Simulation summary

Compound & Symmetry & System & Theory & Remark & Volume per atom [Å^3/atom] & measured \\
\hline
orthorhombic ordered Sn$_{0.5}$Ge$_{0.25}$Si$_{0.25}$ & Pmm2, #25 & - & DFT (LDA) & - & 27 & - \\
monoclinic Co$_2$InSn & P2$_1$, #4 & pressure: 4 GPa & DFT-PBE & - & 15 & - \\
rhombohedral NiCoSi$_4$ & R$\bar{3}$m, #166 & pressure: 1.5 GPa & DFT-PBEsol & - & 13 & - \\
dhcp Co & P6$_3$/mmc, #194 & - & SevenNet-0 (machine-learned potential) & - & 11 & Co (Fm-3m): volume 11.13 Å³/atom (291 K, diffraction) \\
trigonal GeSnS$_3$Se & P3m1, #156 & -4.5% isotropic strain within the (0001) plane & PET-MAD-S 1.6+D3(BJ) (machine-learned potential) & - & 21 & - \\
monoclinic ordered Hf$_{0.5}$Zr$_{0.5}$O$_2$ & Pc, #7 & pressure: 4 GPa & DFT-PBEsol & - & 11 & - \\
hcp Y & - & - & DFT-r2SCAN & - & 33 & volume 33.79 Å³/atom (diffraction) \\
cubic Mg$_2$Pb & Fm$\bar{3}$m, #225 & -0.75% isotropic strain within the (001) plane & PET-OMat-S (machine-learned potential) & - & 27 & unstrained Mg2Pb (Fm-3m): volume 26.38 Å³/atom (293 K, diffraction) \\
tetragonal La$_2$Co$_2$O$_3$Se$_2$ & I4/mmm, #139 & ferromagnetic (101) planes stacked antiferromagnetically & DFT-PBEsol & - & 15 & La2Co2O3Se2 (I4/mmm): volume 16.95 Å³/atom (diffraction) \\
orthorhombic PtNi$_5$ & Pmmm, #47 & uniaxial strain ∥ [001]: -2% & DFT-PBE & - & 12 & - \\
monoclinic ordered Ge$_{0.5}$Si$_{2.5}$N$_4$ & Pm, #6 & uniaxial strain ∥ [010]: +3% & GFN1-xTB (tight binding) & - & 12 & - \\
8H-ZnS & - & -1% isotropic strain within the (10$\bar{1}$0) plane & Stillinger-Weber (force field) & - & 20 & unstrained ZnS (8-layer polytype, P63mc): volume 19.71 Å³/atom (diffraction) \\
orthorhombic TaSi & Cmmm, #65 & - & DFT-PBEsol & - & 15 & - \\
rhombohedral Sb & R$\bar{3}$m, #166 & - & PBEsol+D3(BJ) & - & 28 & volume 30.21 Å³/atom (299 K, diffraction) \\
CdSnF6 & R-3 & +1.5% biaxial strain in the (0001) plane & PET-MAD-S 1.6 (machine-learned potential) & doubtful: it relaxed to a cell whose proportions differ from the given one's by over 8% & 15 & unstrained CdSnF6 (R-3): volume 15.06 Å³/atom (diffraction) \\
hexagonal LiMg$_7$ & P$\bar{6}$m2, #187 & +1% isotropic strain within the (0001) plane & AM05 & - & 22 & - \\